{"compound": "Cd2HgS4Zn", "space_group": "R3m", "method": "DFT-PBEsol", "softest optical mode frequency at q = 0 (negative if unstable) [cm⁻¹]": 25.10}
{"compound": "AsCdCs", "space_group": "P4/nmm", "method": "PET-MAD-S 1.6 (machine-learned potential)", "softest optical mode frequency at q = 0 (negative if unstable) [cm⁻¹]": 54.13, "direction-averaged lattice contribution to the thermal conductivity at 300 K [W/mK]": 1.277, "lattice contribution to the thermal conductivity normal to the c axis at 300 K [W/mK]": 1.635, "lattice thermal conductivity in the c direction at 300 K [W/mK]": 0.562, "mean κ_lat of the monoisotopic crystal at T = 300 K [W/mK]": 1.279}
{"compound": "AgPtW", "space_group": "P4/nmm", "system": "(001) biaxial strain, ε∥ = +2.4%, ε⊥ = 0", "method": "hybrid DFT (HSE06)", "remark": "without LO-TO splitting", "maximum zone-center phonon frequency (no LO-TO splitting) [cm⁻¹]": 213}
{"compound": "CdHg2Se6Zn3", "space_group": "P3m1", "method": "DFT (r2SCAN)", "remark": "without LO-TO splitting", "maximum zone-center phonon frequency (no LO-TO splitting) [cm⁻¹]": 233}
{"compound": "CaSe4Sn3", "space_group": "Pm-3m", "method": "BEEF-vdW", "enthalpy of formation [eV per atom]": -0.84}
{"compound": "Cd2Mg2SSe3", "space_group": "Amm2", "method": "DFT-PBEsol", "direction-averaged optical dielectric constant": 5.753, "isotropically averaged refractive index n(λ → ∞)": 2.399}
{"compound": "CSi3", "space_group": "Pmn2_1", "system": "biaxial ε∥ = -0.5%, (100) plane", "method": "DFT-PBEsol", "D(E) averaged from about 0.2 eV below to about 0.2 eV above EF [states/eV per atom]": 0.126, "strain energy [meV per atom]": 0.504, "mean biaxial stress (tension positive) [GPa]": -1.393}
{"compound": "chalcopyrite BeSiN2", "space_group": "I-42d", "method": "DFT-PBEsol", "average volume per atom [Å³/atom]": 8.4, "expt.": "BeSiN2 (Pna21): volume = 8.36 Å³/atom (diffraction)"}
{"compound": "LaRh2B2C", "space_group": "I4/mmm", "system": "on the lattice of LaRh2B2N", "method": "r²SCAN-L", "D(E) averaged from about 0.2 eV below to about 0.2 eV above EF [states/eV per atom]": 0.360}
{"compound": "LaPt2Ag2", "space_group": "Fmmm", "method": "r²SCAN+D3(BJ)", "calculated electronic band gap [eV]": 0.00}
{"compound": "HgMgSe2", "space_group": "C2/m", "method": "GW (G0W0@PBEsol)", "calculated minimum direct band gap [eV]": 2.154}
{"compound": "AlCuGaTa", "space_group": "Pmmm", "method": "N12", "enthalpy of formation [eV per atom]": -0.25}